Computed values

isotropic Eliashberg theory in PBEsol run on cubic MgCa in Pm-3m finished: isotropic Eliashberg Tc = 0.0 K
r2SCAN meta-GGA run on orthorhombic TiCsF4 in Cmcm finished: highest magnetic moment on any atom = 0.68 μ_B, magnetization = 0.00 T, energetic preference for ferromagnetism over the lowest-lying alternative ordering = -28 meV per magnetic atom
r2SCAN meta-GGA run on tetragonal Ni2BaSi4 in I4/mmm finished: magnetic moment = 0.0 μB per atom
r2SCAN+U run on trigonal manganese(IV) oxide in P-31m finished: cell volume per atom = 9 Å³/atom [lab value: MnO2 (P42/mnm): volume = 9.24 Å³/atom (diffraction)]
DFT (PBE) run on tetragonal Ag2UGe2 in I4/mmm finished: heat of formation = 0.0 eV atom⁻¹
r2SCAN with independent particles and HSE06's gap run on polar orthorhombic hafnium dioxide in Pca2_1, gap: HSE06, wavelength: 589, thickness: 500 finished: electronic contribution to the relative permittivity at the independent-particle level = 4.38 [lab value: HfO2 (phase not stated): electronic permittivity = 4 (from refractive index squared)]
r2SCAN meta-GGA run on NaFeS2 in P21/c finished: magnetic moment = 0.0 μB per atom
PBE against the same mixture run on BaCu2Sn2 in C2/m, compare: mixture finished: PBE energy relative to the mixture of competing phases = 5 meV per atom
a test of r2SCAN+U's magnetic order (no splitting calculated) run on pyrochlore manganese pyroantimonate finished: HSE06 mean altermagnetic band splitting = 0.000 eV
r2SCAN meta-GGA run on PtCd in P4/mmm finished: magnetic moment = 0.0 μB per atom
DD-r2SCANH with spin-orbit coupling run on rhombohedral PaTlF6 in R-3m finished: DD-r²SCANH Eg(min. direct) − Eg(fundamental) = 0.07 eV
DFT (PBE) run on Na3CoO3 in P-1 finished: highest magnetic moment on any atom = 2.54 μ_B, magnetization = 0.00 T, energetic preference for ferromagnetism over the lowest-lying alternative ordering = -10 meV per magnetic atom